Simulation summary

Crystal & Symmetry & System & Functional & Remark & Result & experiment \\
\hline
GeSi3 & P-4m2, No. 115 & - & PBEsol & - & GH 59.30 GPa; Young's modulus E in the Hill approximation 145.1 GPa; elastic tensor component C11 174.9 GPa; elastic tensor component C12 30.77 GPa; elastic tensor component C13 57.68 GPa & - \\
MnFeCo6 & P4/mmm, No. 123 & - & optB86b-vdW & - & electronic density of states near the Fermi level (within about 0.2 eV) 1.654 states/eV per atom; spin polarisation near the Fermi level 3.08 %; maximum local spin moment 2.414 μB & - \\
Mn2NF2Cl & Pmmm, No. 47 & - & SevenNet-0 (machine-learned potential) & not the ground state & wavenumber of the lowest-lying optical phonon at the Brillouin zone centre (negative if imaginary) -39.21 cm-1 & - \\
Ta2SSe3 & R3m & - & PBE+D3(BJ) & - & atomic volume 20.6 Å3/atom & - \\
polar orthorhombic HfO2 & Pca2_1, No. 29 & - & PBEsol & - & unit-cell parameter a 5.205 Å; cell length b 4.998 Å; c-axis lattice parameter 5.021 Å; crystal density 10.70 g/cm³; average nearest-neighbor distance 2.054 Å; min. Hf–1NN distance 2.026 Å & HfO2 (tetragonal, P42/nmc): density = 10.01 g/cm³ (high-temperature phase) \\
Mn2SSe & P3m1, No. 156 & ε_biax = +0.8% in the (10-10) plane & PBEsol & not the ground state & atomic volume 23.1 Å3/atom & - \\
ZrFe6Si6 & P6/mmm, No. 191 & - & PBE & not the ground state & crystal density 6.105 g/cm³; average nearest-neighbor distance 2.423 Å; unit-cell parameter a 4.901 Å; c-axis lattice parameter 7.778 Å; mean distance d_avg of the 20 nearest atoms from the Zr site 2.996 Å & - \\
Tl5InBi6 & I4/mmm, No. 139 & - & PBEsol & - & enthalpy of formation 0.04 eV atom⁻¹ & - \\
MnFe2Si & Fm-3m & +2.4% uniaxial strain along [111], other dimensions held & PBEsol & - & net magnetization 0.75 Bohr magnetons per atom & unstrained MnFe2Si (L2_1, Fm-3m): saturation moment per atom = 0.583 μB \\
ZnPtF6 & R-3, No. 148 & - & PBEsol & - & electron effective mass m* 2.71 m_e & - \\
Y2GeSiO7 & Cm, No. 8 & - & PBE & - & wavenumber of the lowest-lying optical phonon at the Brillouin zone centre (negative if imaginary) 92.13 cm-1 & - \\
InB3N3Sb & Pmm2, No. 25 & external pressure of 2 GPa & PBE+D3(BJ) & - & distance from indium to the furthest atom in its first coordination sphere 2.248 Å; volume strain εV -10.27 % & - \\
SnO2 & P6_222, No. 180 & using the TiO2 cell parameters & PBE & - & calculated band gap 2.24 eV & unstrained SnO2 (rutile, P42/mnm): band gap = 3.7 eV (0 K) \\
AlNbO4 & P-4m2, No. 115 & - & LDA & - & crystal density 5.359 g/cm³; average nearest-neighbor distance 1.892 Å; unit-cell parameter a 3.357 Å; c-axis lattice parameter 5.056 Å; mean distance d_avg of the 4 nearest atoms from the Al site 1.892 Å & - \\
WMoO6 & - & ultrathin sheet, uniaxial Δa/a0 = -2.4%, with a the shortest lattice vector & PBE & - & strain energy per atom 5.265 meV per atom; in-plane uniaxial stress (+ tensile, − compressive) -3.565 N/m & - \\
YPbPI2 & P-6m2, No. 187 & - & LDA (VWN) & - & calculated smallest direct gap 0.792 eV & - \\
Li2Sn2C3 & R3m, No. 160 & ε_biax = -0.8% in the (0001) plane & PBE & - & atomic volume 14.4 Å3/atom & - \\
InAlN2 & P3m1, No. 156 & ε_biax = +0.5% in the (0001) plane & PBEsol & - & unit-cell parameter a 3.324 Å; c-axis lattice parameter 5.433 Å; crystal density 5.425 g/cm³; average nearest-neighbor distance 1.957 Å; min. Al–1NN distance 1.868 Å; distance from aluminum to the furthest atom in its first coordination sphere 1.993 Å & - \\
Ag & Fm-3m & - & PW91+SOC & - & calculated band gap 0.00 eV & band gap = 0 eV (a metal, no gap) \\
CuGaSTe & Aem2, No. 39 & - & PET-MAD-S 1.6 (machine-learned potential) & - & GH 27.46 GPa; Young's modulus E in the Hill approximation 71.67 GPa; highest zone-center phonon frequency of the computed cell 317.8 cm-1; energy difference ΔE with respect to the I212121 ordered configuration 34.25 meV per atom & - \\
FeSi-type CrSi & - & - & AM05 & doubtful & atomic volume 11.7 Å3/atom & volume = 12.33 Å³/atom (diffraction) \\
CaCdAsI & Pmm2, No. 25 & - & WC & doubtful & direction-averaged hole mass mh (harmonic mean) 1.944 m_e & - \\
HfTiS4 & Cmmm & - & PBEsol & - & enthalpy of formation -1.34 eV atom⁻¹ & - \\
La3Rh2 & R-3, No. 148 & - & SCAN & doubtful: it includes the strain energy of another functional's geometry & enthalpy of formation -0.73 eV atom⁻¹ & - \\